Simulation summary

We ran DFT-PBE on famatinite-type Cu₃SbSe₄(100) surface (8.6 Å thick film) and found that its theoretical VBM–CBM gap is 0.00 eV. As measured, bulk Cu3SbSe4 (I-42m) has a band gap of 0.31 eV.
When InAlO₃(11-20) surface in #161 (5.2 Å thick film) is calculated with DFT-HSE06, the theoretical VBM–CBM gap is 2.89 eV.
We ran HSE06@PBE on WZ indium monophosphide and found that its theoretical VBM–CBM gap is 1.39 eV. In experiments on InP (P63mc), the band gap is 1.42 eV (nanostructure, 300 K, photoluminescence).
When Cd₆Te₃S₂Se in #8 is calculated with DFT-PBE, the theoretical VBM–CBM gap is 0.54 eV.
When ZrTiN(100) surface in #31 (4.8 Å thick film) is calculated with DFT-PBE, the theoretical VBM–CBM gap is 0.00 eV.
We ran DFT-PBEsol on NiCu₅(010) surface in #12 (3.6 Å thick film) and found that its theoretical VBM–CBM gap is 0.00 eV.
We ran PBE+D3(BJ) on a sheet of In3GaSe4 in P21/m (2 layers) and found that its theoretical VBM–CBM gap is 1.08 eV.
When CaMgF₄ in #65 is calculated with HSE06@PBE, the theoretical VBM–CBM gap is 8.87 eV.
We ran vdW-DF-C09 on L12 Ni₃Fe(111) surface in #221 (8.2 Å thick film) and found that its theoretical VBM–CBM gap is 0.00 eV.
When an atomically thin sheet of Ni₂SbTe₂ in #194 (layer count 3) is calculated with r²SCAN+rVV10, the theoretical VBM–CBM gap is 0.00 eV.
We ran mBJ on Ga4Al2P3N3 in C222 and found that its theoretical VBM–CBM gap is 1.94 eV.
When CdI2-type hafnium(IV) sulfide is calculated with LDA (VWN)+SOC, the theoretical VBM–CBM gap is 0.64 eV. Experimentally, it has a band gap of 1.96 eV (n-type).
We ran HSE06@PBE on Ca₂WSeO₈ in #82 and found that its theoretical VBM–CBM gap is 5.66 eV.
We ran DFT-PBEsol on ordered Cd₀.₅Zn₀.₅Te(11-20) surface in #160 (6.6 Å thick film) and found that its theoretical VBM–CBM gap is 1.55 eV.
When the (11-20) surface of PbSnSTe in R3m (8.6 Å film) is calculated with DFT-PBE, the theoretical VBM–CBM gap is 0.82 eV.
We ran PBE0@PBE on yttrium orthoniobate(001) surface in #13 (10.5 Å thick film) and found that its theoretical VBM–CBM gap is 6.25 eV. Experimentally, bulk YNbO4 (C2/c) has a band gap of 4.4 eV (transmittance).
When Sr₂Ca₂SiGe(100) surface in #31 (9.8 Å thick film) is calculated with DFT-PBE, the theoretical VBM–CBM gap is 0.25 eV.
When orthorhombic dinickel germanide(001) surface (3.6 Å thick film) is calculated with DFT-PBE, the theoretical VBM–CBM gap is 0.00 eV.
When Li₂AuGa(110) surface in #216 (6.5 Å thick film) is calculated with DFT (LDA), the theoretical VBM–CBM gap is 0.00 eV.
We ran HSE06@PBE on chernovite (yttrium orthoarsenate) and found that its theoretical VBM–CBM gap is 5.84 eV.
We ran HSE06@PBE on scheelite zirconium orthogermanate(001) surface (10.5 Å thick film) and found that its theoretical VBM–CBM gap is 5.85 eV.
We ran WC on the (001) surface of rutile HfO2 in P42/mnm (8.0 Å film) and found that its theoretical VBM–CBM gap is 3.26 eV. Measurements on bulk HfO2 (amorphous) find a band gap of 5.7 eV (electron energy loss spectroscopy).
When the (001) surface of Fe2N in Pbcn (7.1 Å film) is calculated with DFT-PBEsol, the theoretical VBM–CBM gap is 0.00 eV.
When TiNbN₂ in #141 is calculated with optB88-vdW, the theoretical VBM–CBM gap is 0.00 eV.